When nickel aluminum oxide (NiAlO$_{3}$) (R$\bar{3}$) is calculated with HSE06, the magnetization M is 0.2 Bohr magnetons per atom. We ran OFR2 on the Sc-Rh-Ga-Al compound ScRhGaAl$_{4}$ (P4/mmm) and found that its DOS within ~0.2 eV of E$_{F}$ is 0.275 states/eV per atom. We ran LDA on Zr$_{3}$IrCuNiAl$_{3}$ (P$\bar{6}$) and found that its DOS within ~0.2 eV of E$_{F}$ is 0.377 states/eV per atom. We ran r2SCAN on sodium lead bromide (Na$_{2}$PbBr$_{4}$) (Cmmm) and found that its effective mass of electrons is 0.57 m0. When SrGaB$_{2}$O$_{6}$ (R$\bar{3}$) (-1% biaxial strain in the (0001) plane) is calculated with PET-OMat-S (machine-learned potential), the lowest ω$_{opt}$(Γ) (< 0 if imaginary) is 122.1 cm-1. We ran r2SCAN on CsCl-type strontium monotelluride (Pm$\bar{3}$m) and found that its mean atomic volume is 34 Å³/atom. As measured, TiN (Fm-3m) has a resistivity of 21.7 μΩ cm (face-centred cubic). When rock salt titanium(III) nitride (Fm$\bar{3}$m) is calculated with r2SCAN, the bulk resistivity at room temperature is 17 μΩ-cm. We ran HISS on platinum gallium germanide (PtGaGe) (F$\bar{4}$3m) and found that its lowest ω$_{opt}$(Γ) (< 0 if imaginary) is 161.4 cm-1. We ran PET-OMAD-S (machine-learned potential) on calcium gold phosphide (Ca$_{2}$AuP) (Fm$\bar{3}$m) and found that its bulk elastic modulus is 58 GPa. We ran PET-OMAD-S (machine-learned potential) on CdAs$_{2}$O$_{6}$ (cadmium metaarsenate) (P$\bar{3}$1m) and found that its shear modulus (VRH average) is 60.92 GPa, its E$_{VRH}$ is 159.1 GPa, its C$_{11}$ is 308.5 GPa, its C$_{12}$ is 137.6 GPa, its C$_{13}$ is 70.63 GPa and its C$_{33}$ is 154.9 GPa. Measurements on Mg3BN3 (P63/mmc) find a = 3.545, c = 16.035 Å (diffraction) and a density of 2.39 g/cm³ (hexagonal, Mg3BN3(I), low-pressure phase). When low-pressure magnesium boronitride is calculated with HSE06, the unit-cell edge length a is 3.530 Å, the lattice parameter c is 16.03 Å, the volumetric mass density is 2.414 g/cc, the mean nearest-neighbour (NN) spacing is 1.737 Å, the shortest bond length from B to its first coordination sphere is 1.337 Å and the longest B–X distance (X = first-shell neighbor) is 1.337 Å. We ran PBEsol on cesium rubidium potassium sulfide (CsRb$_{2}$KS$_{2}$) (P$\bar{4}$m2) (+1.2% uniaxial strain along [100]) and found that its E(ε) − E(0) is 0.300 meV atom⁻¹ and its uniaxial stress (tension positive) is 0.212 GPa.